DFT-LDA gives Sc2Se2Te (Immm) (at 1 GPa) a volume of 24.4 Å³ per atom.
DFT (PBEsol) gives W$_{2}$SiGe (No. 10) a volume of 14.8 Å³ per atom.
HSE06 hybrid DFT predicts that B19 PtTi (+4.5% uniaxial strain along [001]) has a volume of 15.6 Å³ per atom. Experiment gives unstrained PtTi (Pm-3m) a volume of 16.26 Å³/atom (diffraction).
r²SCAN+rVV10 predicts that HgSb$_{2}$ (No. 164) has a volume of 28.6 Å³ per atom.
r2SCAN meta-GGA gives Cd4SeTe3 (I-42m) a volume of 33.5 Å³ per atom.
PET-OMat-S+D3(BJ) (machine-learned potential) predicts that Zn$_{2}$MgBeS$_{4}$ (No. 111) has a volume of 18.6 Å³ per atom.
r2SCAN meta-GGA gives HfCaNa$_{2}$Te$_{4}$ (No. 10) (-1.6% biaxial strain in the (001) plane) a volume of 30.0 Å³ per atom.
MACE-MPA-0 (machine-learned potential) predicts that K$_{3}$CsS$_{2}$ (No. 115) has a volume of 38.0 Å³ per atom.
MACE-MPA-0 (machine-learned potential) gives SnRhIrMn (No. 47) (remark: not the ground state) a volume of 15.6 Å³ per atom.
PET-MAD-S 1.6+D3(BJ) (machine-learned potential) predicts that CuKC$_{2}$ (No. 12) has a volume of 21.8 Å³ per atom. Experiment gives CuKC2 (P42/mmc) a volume of 22.92 Å³/atom (diffraction).
DFT-LDA predicts that NbTa$_{2}$AsP$_{2}$ (No. 38) has a volume of 15.9 Å³ per atom.
PET-OMAD-S (machine-learned potential) predicts that GaInAs$_{2}$ (No. 129) has a volume of 21.1 Å³ per atom.
r2SCAN meta-GGA gives InGaB2N4 (I-42m) (at 4.5 GPa) a volume of 9.1 Å³ per atom.
r2SCAN meta-GGA predicts that Nb$_{2}$FeSr$_{3}$O$_{9}$ (No. 164) has a volume of 12.8 Å³ per atom.
HSE06 hybrid DFT gives CrHfC (No. 156) a volume of 13.9 Å³ per atom.
MACE-MPA-0 (machine-learned potential) predicts that Pt$_{5}$Rh (No. 123) has a volume of 15.4 Å³ per atom.
MACE-MPA-0 (machine-learned potential) predicts that CaCo$_{2}$SiPb (No. 107) has a volume of 18.2 Å³ per atom.
DFT-LDA predicts that CsZnAs (Cmcm) has a volume of 28.8 Å³ per atom.
TPSS predicts that HgCa$_{2}$Ge (No. 225) has a volume of 25.5 Å³ per atom.
MS1 gives WMgSrBaO$_{6}$ (No. 216) (at 5 GPa) a volume of 12.6 Å³ per atom.
r2SCAN meta-GGA gives GaAl$_{2}$InBAs$_{5}$ (No. 8) a volume of 21.8 Å³ per atom.
PET-MAD-S 1.6 (machine-learned potential) gives Ba2Ca4Sr3Mg3 (C2/m) a volume of 44.1 Å³ per atom.
vdW-DF2 gives AlAuSc$_{2}$ (No. 123) a volume of 20.7 Å³ per atom.
r2SCAN meta-GGA gives YGe$_{3}$ (No. 63) (+2% uniaxial strain along [010]) a volume of 20.9 Å³ per atom.
DFT-LDA gives PbSe (No. 11) (at 1.5 GPa) a volume of 28.7 Å³ per atom. In the lab, PbSe (Fm-3m) at ambient pressure shows a volume of 28.67 Å³/atom (298 K, diffraction).
MACE-MPA-0 (machine-learned potential) predicts that W2IrCo (I4/mmm) has a volume of 14.1 Å³ per atom.
HSE06 hybrid DFT predicts that Ge$_{3}$Se$_{5}$O (No. 1) has a volume of 25.7 Å³ per atom.
rVV10 gives HfTe2 (P63mc) (at 3 GPa) a volume of 29.3 Å³ per atom.
HSE06 hybrid DFT gives ZnMgSe$_{2}$ (No. 8) a volume of 24.7 Å³ per atom.
r²SCAN+D3(BJ)-ATM gives C54 TiGe$_{2}$ (No. 70) (+2% biaxial strain in the (100) plane) a volume of 16.1 Å³ per atom. Experiment gives unstrained TiGe2 (Fddd) a volume of 15.97 Å³/atom (diffraction).
r2SCAN meta-GGA gives YNaAs$_{2}$O$_{7}$ (No. 5) (-1% uniaxial strain along [100]) a volume of 14.3 Å³ per atom.
DFT-LDA gives Zn$_{2}$HgCdS$_{4}$ (No. 160) a volume of 21.5 Å³ per atom.